DFT results

## B1 PbTe (001), 19.7 Å thick layer
r²SCAN results
electron affinity: 3.50 eV
expt.: PbTe (Fm-3m): electron affinity = 4.6 eV

## hcp Cu (0001), 6.2 Å thick layer
PBEsol results
work function: 4.85 eV
expt.: Cu (Fm-3m): work function = 4.7 eV (photoelectric)

## NbMoW2S3Se5 [Pm, monoclinic]
PBE+D3(BJ) results
density: 7.550 g/cm³
mean distance to the nearest neighbour: 2.463 Å
lattice constant a: 5.662 Å
lattice constant b: 3.269 Å
lattice constant c: 12.45 Å
β of the conventional cell: 90.53 °

## Zr3S4Se2 [C2/m, monoclinic], atomically thin sheet, thickness of 2 layers
PBE+D3(BJ) results
ionization potential: 5.92 eV

## TiSnS2Se2 [P2/m], sheet, 2 layers
RPBE results
density of states at the Fermi level: 0.248 states/eV per atom

## 4H-SiC (10-10), slab thickness 5.3 Å, H-passivated
PBEsol results
ionization potential: 5.09 eV

## TaW3Si8 [Fmmm], Al substituting for Si (next to 5 Si and 5 W), 1 in 16
r²SCAN results
substitution energy: 0.17 eV

## In2CS [P3m1], (11-20) surface, 7.6 Å film
PBE results
electron affinity: 4.28 eV

## zinc-blende GaSb (110), 4.3 Å thick layer
LDA results
ionization potential: 4.89 eV
expt.: ionisation energy = 4.91 eV ((110) face)

## CuBiOTe [P4/nmm, tetragonal], neutral missing Te atom, 32-atom host supercell
r²SCAN results
density of states within about 0.4 eV of the Fermi level: 0.082 states/eV per atom

## hexagonal Pd2Si
PW91 results
remark: doubtful: it includes the strain energy of another functional's geometry
formation energy: -0.65 eV per atom
expt.: formation enthalpy = -240 kJ/mol (298 K)

## r-BN, atomically thin sheet, thickness of 2 layers
HSE06@PBE results
calculated band gap: 5.72 eV
expt.: BN (R3m): optical gap = 6.15 eV (film, 1 layer, 4 K, deep-UV reflectance contrast)